Simulation summary

In the lab, bulk BrRb (Fm-3m) shows a band gap of 7.7 eV (single crystal). r2SCAN+D4 predicts that rock-salt BrRb (110) (9.9 Å thin film) has a calculated E_gap of 4.48 eV.
PBE predicts that In substituting for Cd in Cd2TeSe (space group P-4m2) (1 in 16) (remark: doubtful) has a substitution energy E_sub of 0.62 eV.
PBEsol predicts that tetragonal N2TiZr (110) (space group P4/mmm) (8.8 Å thin film) has a surface energy per unit area of 1.48 J m⁻².
LAK gives a substitutional tantalum impurity at the titanium site (TaTi) (site 3 of 3) in monoclinic O8Ti3Zr (space group Pm) (1 in every 6 substituted) (remark: doubtful: it includes the strain energy of another functional's geometry) a substitution energy E_sub of 1.26 eV.
PBEsol gives trigonal AlAs3Ga2In3P3 (10-10) (space group P31m) (12.3 Å thin film) an EA of 4.01 eV.
LAK gives fcc Yb (001) (5.4 Å thin film) (remark: doubtful: it includes the strain energy of another functional's geometry) a surface energy per unit area of 0.47 J m⁻².
r²SCAN gives a substitutional tin impurity at the aluminum site (SnAl) (next to 3 As and 1 Sb) in monoclinic AlAsInSb (space group Pm) (1 in every 8 substituted) a calculated E_LUMO − E_HOMO of 0.000 eV.
SevenNet-0 (machine-learned potential) predicts that rhombohedral GaO6Sc3 (space group R3) has a formation enthalpy of -3.12 eV per atom.
HSE06@PBE gives an ultrathin sheet of trigonal BrCdI (space group P3m1) (4-layer slab) a calculated lowest direct bandgap of 2.481 eV.
PBEsol gives orthorhombic Fe2NiPt (110) (space group Pmmm) (6.4 Å thin film) a total magnetic moment per atom of 1.69 Bohr magnetons per atom.
rVV10 predicts that trigonal Mo2N6Ta3W (space group P3) (remark: doubtful: it includes the strain energy of another functional's geometry) has an E_mix (ref. TaMoN2 and TaWN2, both P-6) of -1.867 meV atom⁻¹.
GFN1-xTB (tight binding) predicts that a neutral Cu interstitial in 1T-TiSe2 (space group P-3m1) (under -3.6% of biaxial strain in the (0001) plane, 27-atom cell) (remark: doubtful: it relaxed to a cell whose proportions differ from the given one's by over 8%) has a density of electronic states g(E) within roughly 0.4 eV on either side of the Fermi level of 0.851 states/eV per atom.
PBEsol gives a substitutional yttrium impurity at the calcium site (YCa) in hexagonal CaCu5 (space group P6/mmm) (1 in every 6 substituted) a density of electronic states g(E) within roughly 0.4 eV on either side of the Fermi level of 0.412 states/eV per atom.
LDA+U gives monoclinic CaO6PbTiZr (space group Pm) (remark: doubtful: it includes the strain energy of another functional's geometry) an E_mix (ref. CaPbTi2O6 and CaPbZr2O6, both Pmm2) of 3.853 meV atom⁻¹.
PBE gives monoclinic AlNbO4 (001) (6.2 Å thin film) a surface energy per unit area of 0.65 J m⁻².
r²SCAN gives a neutral oxygen-site vacancy (VO) (site 1 of 2) in rhombohedral O6ScY3 (space group R3) (supercell size: 30 atoms, reference: pure elements) a formation energy of 7.16 eV.
PBE+D3 predicts that triclinic Al2As2GaP (space group P1) has a hole effective mass mh* harmonically averaged over directions of 0.233 mₑ.
HSE06@PBE predicts that Sn3SiC4 (space group P-43m) has a calculated widest gap in the density of states around EF of 2.474 eV and a calculated E_LUMO − E_HOMO of 2.474 eV.
Experiment gives CsMn2P2 (I4/mmm) an ordered moment of 2.94 μB (for Mn, at 3.5 K, by neutron diffraction, on a powder). PBEsol predicts that CsMn2P2 (space group I4/mmm) has a density of electronic states g(E) within roughly 0.4 eV on either side of the Fermi level of 0.695 states/eV per atom, a spin polarization near EF of -62.35 % and a maximum atom-resolved spin moment of 1.776 Bohr magnetons.
r²SCAN gives the (010) surface of FeNiB2 (space group Pmc21) (11.7 Å film) (remark: doubtful: it includes the strain energy of another functional's geometry) a surface energy per unit area of 2.32 J m⁻².
r²SCAN gives cubic InN4Sc3 (space group Pm-3m) a ρ_calc of 5.377 g/cm³, an average nearest-neighbour interatomic distance of 2.277 Å, a lattice constant a of 4.553 Å, an average bond length from In to its 6 closest atoms of 2.277 Å and an average bond length from Sc to its 6 closest atoms of 2.277 Å.
LDA predicts that hcp Ag (space group P63/mmc) has a density of electronic states g(E) within roughly 0.4 eV on either side of the Fermi level of 0.283 states/eV per atom.
PBEsol predicts that a (100) film of VO2 (about 11 Å thick) has a work function φ of 5.75 eV.
PBEsol gives an ultrathin sheet of AgBi2Cl8Na an average nearest-neighbour interatomic distance of 2.698 Å, a vertical height h between the lowest and highest atoms of 3.217 Å, a lattice constant a of 8.020 Å, an average bond length from Ag to its 6 closest atoms of 2.785 Å and an average bond length from Na to its 6 closest atoms of 2.829 Å.
PBEsol predicts that an ultrathin sheet of Bi4GeSe4SnTe4 (remark: doubtful) has an EA of 4.78 eV.
PET-OMat-S (machine-learned potential) predicts that a substitutional gold impurity at the palladium site (AuPd) in orthorhombic PdPt3Si2 (space group C222) (1 in every 4 substituted) has a substitution energy E_sub of 1.22 eV.
LDA predicts that orthorhombic MnO4P (space group Cmcm) has a total magnetic moment per atom of 0.67 Bohr magnetons per atom.
PET-MAD-S 1.6 (machine-learned potential) gives a neutral In-on-Sc antisite (site 2 of 3) in YSc6InN8 (space group Cmmm) (32-atom cell, from the pure elements) a formation energy of 4.51 eV.
PBE predicts that Pd (space group Fm-3m) (remark: doubtful) has a density of electronic states g(E) within roughly 0.4 eV on either side of the Fermi level of 1.581 states/eV per atom.
MACE-MPA-0 (machine-learned potential) predicts that Ti3InO6 (space group R3) has a Voigt–Reuss–Hill shear modulus of 54.55 GPa, a polycrystalline Young's modulus (Hill) of 147.2 GPa, a largest normal-mode wavenumber at the simulation cell's Brillouin-zone center of 603.0 1/cm and an E_mix (ref. In2O3 and Ti2O3, both R-3c) of 21.52 meV atom⁻¹.
When Te2W (Pmn21) is measured, the work function is 4.9 eV ((001) face, laser ARPES). r2SCAN+rVV10 gives an ultrathin sheet of Td-Te2W (2-layer slab) a work function φ of 4.67 eV.
r²SCAN predicts that the (110) surface of chalcopyrite AgInSe2 (space group I-42d) (12.9 Å film) has an EA of 4.66 eV.